Computed values

crystal  space group  system  expt.  method  remark  result
PtAl  Pmma  -  PtAl (cubic chiral B20 (FeSi type), P213): band gap = 0 eV (metallic, no gap)  HISS  -  computed bandgap 0.0 eV
BaCaGa4O8  Imm2  at 20 GPa  -  DFT-PBEsol  without LO-TO splitting  highest phonon wavenumber at q = 0 (without LO–TO splitting) 827 cm-1
Ta4W  R-3m  -4.5% uniaxial strain along [11-20]  -  DFT-HSE06  without LO-TO splitting  highest phonon wavenumber at q = 0 (without LO–TO splitting) 181 cm-1
InHf2C MAX phase  P63/mmc  at p = 4 GPa  -  WC  -  density of states within about 0.2 eV of the Fermi energy 0.245 states/eV per atom
Al2AsSb  P3m1  -2.4% biaxial strain in the (10-10) plane  -  PET-MAD-S 1.6 (machine-learned potential)  -  E(ε) − E(0) 11.65 meV per atom; half-trace of the in-plane stress tensor (compression negative) -3.053 GPa
TlAlNAs  R3m  -  -  DFT-HSE06  -  heat of formation 0.0 eV/atom
TaRbSI2Cl2  C2  -  -  DFT-PBEsol  doubtful  electron band mass 1.77 m₀
Cd2La  P6/mmm  -  -  DFT-r2SCAN  -  resistivity–mean free path product in the basal plane 18.61 10⁻¹⁶ Ω m²; ρ_0λ along c 8.329 10⁻¹⁶ Ω m²
PbBa4TeSe4  I4/m  -  -  r²SCAN+rVV10  -  computed bandgap 2.1 eV
C3IN  P21/m  -  -  DFT (LDA)  without LO-TO splitting  highest phonon wavenumber at q = 0 (without LO–TO splitting) 2280 cm-1
FeMnB2  Amm2  (001) plane strained biaxially by +1.5%  -  HISS  -  average volume per atom 9 A^3/atom
Zn3AuSc4  P4/mmm  -  -  DFT-HSE06  -  average volume per atom 19 A^3/atom
21R-SiC  R3m  -  a = 3.073, c = 52.78 Å (21R); SiC (α, P63mc): density = 3.2 g/cm³ (ceramic, sintered)  DFT-r2SCAN  -  unit cell dimension a 3.079 Å; c-axis lattice parameter 52.87 Å; crystallographic density D_x 3.222 g/cm³; average distance from each atom to its closest neighbor 1.885 Å; minimum first-shell distance around Si 1.884 Å; maximum first-shell Si–neighbour separation r_max 1.893 Å
Pb4SiGe3  P3m1  (10-10) plane strained biaxially by -1.5%  -  DFT-HSE06  -  average volume per atom 30 A^3/atom
ScLaSe2  R3m  lattice parameters set to YScSe2 values  -  DFT-PBEsol  -  basal-plane resistivity due to electron-phonon scattering at room temperature 20.95 micro-ohm cm; phonon-limited resistivity along the c axis at room temperature 39.34 micro-ohm cm; λ 0.151; electron mean free path (EMFP) at room temperature 13.13 nm
PtSrBaBr  P21/m  -  -  MACE-MPA-0 (machine-learned potential)  -  average volume per atom 34 A^3/atom